Simulation summary

At the MN15-L level, C3H5NS2 (P-1) (at 6 GPa) shows a theoretical smallest direct gap of 2.956 eV.
According to HSE06@PBE, ordered Al0.5Ga1.5O3 (R3, No. 146) ((0001)-plane biaxial strain: +3%) has a theoretical smallest direct gap of 4.484 eV. Experiment gives Al0.5Ga1.5O3 (alloy, monoclinic beta, C2/m) a band gap of 5.15 eV (film, XPS energy loss onset).
At the HSE06+D3 level, HfBr2Cl (Amm2, No. 38) shows a theoretical smallest direct gap of 1.074 eV.
At the GW (G0W0@PBEsol) level, BaP2O4H4 (Ccce, No. 68) shows a theoretical smallest direct gap of 7.696 eV.
At the PBEsol level, Cu2ZnGeS3Te (P1) (at 6 GPa) shows a theoretical smallest direct gap of 0.162 eV.
At the r2SCAN level, CdZnSnO4 (Pmma, No. 51) (under uniaxial strain of -3% in the [001] direction) shows a theoretical smallest direct gap of 1.255 eV.
According to r2SCANh, CdMg7S6Se2 (P3m1, No. 156) has a theoretical smallest direct gap of 3.530 eV.
According to HSE06+D3, Ti2PdS6 (P-1, No. 2) has a theoretical smallest direct gap of 1.303 eV.
According to HSE06, K2TaNbO6 (Cm, No. 8) (under uniaxial strain of +1% in the [001] direction) has a theoretical smallest direct gap of 3.912 eV.
According to mBEEF, BaZrPbO5 (C2/c) has a theoretical smallest direct gap of 1.745 eV.
According to LC-ωPBE, CdMgSeTe (Pmn21) (on the lattice of HgMgSeTe) has a theoretical smallest direct gap of 6.652 eV.
According to PBEsol, B6P5As (Cm) (+3.38% shear strain between [001] and [010]) has a theoretical smallest direct gap of 1.248 eV.
At the HSE06 level, CsBrI6 (C2/m) shows a theoretical smallest direct gap of 1.836 eV.
At the r2SCAN level, Hg2Mg3SSe4 (R3m, No. 160) (under uniaxial strain of +0.8% in the [0001] direction) shows a theoretical smallest direct gap of 0.525 eV.
According to HSE06, K2SnAs2 (Ibam, No. 72) has a theoretical smallest direct gap of 1.796 eV.
According to r2SCAN, C (C2/m, No. 12) (under uniaxial strain of -0.5% in the [100] direction) has a theoretical smallest direct gap of 4.838 eV. In experiments on unstrained C (diamond, Fd-3m), the smallest direct gap is 7.4 eV (300 K).
At the HSE06 level, Sb4Ta2O11 (P-1, No. 2) ((001)-plane biaxial strain: +1.5%) shows a theoretical smallest direct gap of 3.825 eV.
According to HLE16, Ga2Te5 (C2/c) has a theoretical smallest direct gap of 0.932 eV. In experiments on Ga2Te5 (I4/m), the smallest direct gap is 1.36 eV (film, optical absorption corrected for scattering).
At the HSE06 level, PbCd2STe2 (Imm2, No. 44) ((001)-plane biaxial strain: +1%) shows a theoretical smallest direct gap of 1.887 eV, an energy relative to the unstrained cell of 0.533 meV/atom and a mean in-plane stress, positive in tension of 0.305 GPa.
At the DD-PBE0 level, La2Hf2O7 (C2/m, No. 12) shows a theoretical smallest direct gap of 6.700 eV.
At the HSE06+D3 level, LuClAt2 (R3m) shows a theoretical smallest direct gap of 2.786 eV and a hole mass (harmonic mean over directions) of 0.517 m_e.
According to RS-DDH, C2N2O6S2 (C2/c, No. 15) (at 6 gigapascals) has a theoretical smallest direct gap of 6.687 eV.
According to r2SCAN, C8H16N2O8S2 (P-1, No. 2) has a theoretical smallest direct gap of 3.692 eV.
At the HSE06 level, Pb2Zn2SeTe3 (P-4m2) (on the lattice of Cd2Zn2SeTe3) shows a theoretical smallest direct gap of 1.138 eV and a median energy of the optical transitions of 4.305 eV.